First-principles data

formula & space group & case & method & remark & result & expt. \\
\hline
caesium hexafluorozirconate & P-3m1 & - & DFT (PBEsol) & without LO-TO splitting & highest Γ-point phonon frequency 562 1/cm & - \\
Cu2In2YZr & P-6m2 & - & DFT (r2SCAN) & - & formation energy -0.39 eV atom⁻¹ & - \\
Ni2RhTa & P4/mmm & - & SevenNet-l3i5 (machine-learned potential) & - & mean atomic volume 13.4 Å³ per atom & - \\
Ba2Ca4Mg3Sr3 & C2/m & - & optB86b-vdW & - & calculated band gap E_g 0.00 eV & - \\
GeHfO8Si2 & Cmm2 & - & DFT (LDA) & - & mean atomic volume 9.2 Å³ per atom & - \\
BaO18Pb2V6 & C2 & [001], [010] shear strain component = +1.5% & hybrid DFT (HSE06) & - & calculated min. direct gap 4.155 eV; energy relative to the unstrained structure 0.203 meV atom⁻¹; τ_shear 0.283 GPa & - \\
stannite-type CdCu2SiTe4 & - & - & hybrid DFT (HSE06) & - & calculated min. direct gap 1.278 eV & - \\
AuRu2Ti3 & P4/mmm & - & RPA@r2SCAN & - & formation energy -0.58 eV atom⁻¹ & - \\
AsIn4PSb2 & Pmm2 & - & PET-OMat-S+D3(BJ) (machine-learned potential) & - & Hill shear modulus 21.89 GPa; polycrystalline Young's modulus (Hill) 57.17 GPa; polycrystalline Poisson's ratio ν (Hill average) 0.306; empirical Vickers hardness estimate 3.306 GPa; polycrystalline longitudinal elastic wave velocity v_l 3.794 km s⁻¹; speed of sound (shear waves, polycrystal) 2.007 km s⁻¹ & - \\
AgCu2Ta & Fm-3m & - & HLE17 & - & density of electronic states g(E) within roughly 0.2 eV on either side of the Fermi level 0.348 states/eV per atom; mean magnitude of the group velocity on the Fermi surface 4.242 10⁵ m/s & - \\
pyrite-type silicon(IV) oxide & Pa-3 & pressure: 3 GPa & PBE0 & - & mean atomic volume 7.2 Å³ per atom & SiO2 (P3221) at ambient pressure: volume = 12.57 Å³/atom (diffraction) \\
Zr3SiC & Pm-3m & - & DFT (LDA) & - & calculated band gap E_g 0.00 eV & - \\
Mg2Sc2Si2O & I4/mmm & - & DFT (PBEsol) & - & min. optical phonon freq. at Γ (imag. as negative) 108.5 1/cm & - \\
Ge2Si3Sn & I-4m2 & uniaxial strain ε = +1.2% along [001] & DFT (r2SCAN) & - & mean atomic volume 23.2 Å³ per atom & - \\
Au4SeTe & P4mm & - & rVV10 & - & C44 5.72 GPa; highest zone-center phonon frequency of the computed cell 194.5 1/cm; polycrystalline Poisson's ratio ν (Hill average) 0.331 & - \\
ScHf4N4 & I4/m & - & DFT (r2SCAN) & - & min. optical phonon freq. at Γ (imag. as negative) 134.3 1/cm & - \\
F6He2SrTi & Fm-3m & - & r2SCAN0 & - & calculated band gap E_g 8.34 eV & - \\
P4TaVW2 & C2 & - & MS-B86bl & doubtful: it includes the strain energy of another functional's geometry & formation energy -0.61 eV atom⁻¹ & - \\
PdPtSTe3 & P3m1 & - & r2SCAN+D3(BJ) & - & bulk modulus K 62 GPa & - \\
Al3BN2P2 & P-4m2 & - & MACE-MPA-0 (machine-learned potential) & without LO-TO splitting & highest Γ-point phonon frequency 621 1/cm & - \\
In2P2Sr & R-3m & - & r2SCAN+SOC & - & m_h* (harmonic average over directions) 0.144 mₑ & - \\
AlGa3NSb3 & Cm & - & vdW-DF-cx & - & density of electronic states g(E) within roughly 0.2 eV on either side of the Fermi level 0.177 states/eV per atom & - \\
IrMo2Rh & P4/mmm & (001) plane strained biaxially by +2.4% & hybrid DFT (HSE06) & - & mean atomic volume 14.8 Å³ per atom & - \\
H6KNaRbRh & P3m1 & - & hybrid DFT (HSE06) & - & Hill shear modulus 9.08 GPa; polycrystalline Young's modulus (Hill) 22.27 GPa; highest zone-center phonon frequency of the computed cell 1852 1/cm; ΔE_mix vs. P-3m1 K2NaRhH6 and P-3m1 Rb2NaRhH6 1.568 meV atom⁻¹; polycrystalline Poisson's ratio ν (Hill average) 0.227; polycrystalline longitudinal elastic wave velocity v_l 3.241 km s⁻¹ & - \\
Cs2CrF5 & P4/mmm & - & r2SCAN+rVV10 & - & maximum site-projected spin moment 2.524 μ_B & - \\
Sc3ZrSb2 & P-4m2 & - & DFT (LDA) & - & density of electronic states g(E) within roughly 0.2 eV on either side of the Fermi level 0.876 states/eV per atom & - \\
copper(II) metasilicate & Pmma & - & r2SCAN+rVV10 & not the ground state & calculated band gap E_g 1.32 eV & CuSiO3 (dehydrated dioptase, R-3): band gap = 3.52 eV (powder, 300 K, UV-VIS reflectance) \\
Br6MnPt & R-3 & - & DFT (PBEsol) & not the ground state & formation energy -0.54 eV atom⁻¹ & - \\
Ba3Hf2O9Zr & Cmmm & - & DFT (PBEsol) & doubtful & m_h* (harmonic average over directions) 1.232 mₑ & - \\
Mg4SnGeO8 & F-43m & - & DFT (r2SCAN) & - & mean atomic volume 10.6 Å³ per atom & - \\
S7TeTi4 & R3m & - & DFT (r2SCAN) & - & C33 102.8 GPa; C44 31.56 GPa; polycrystalline Poisson's ratio ν (Hill average) 0.252; polycrystalline longitudinal elastic wave velocity v_l 4.932 km s⁻¹; speed of sound (shear waves, polycrystal) 2.840 km s⁻¹; Debye temperature Θ_D from the average sound velocity 341.6 K & - \\
MoRuTi2 & Fm-3m & - & DFT (LDA) & - & min. optical phonon freq. at Γ (imag. as negative) 186.0 1/cm & - \\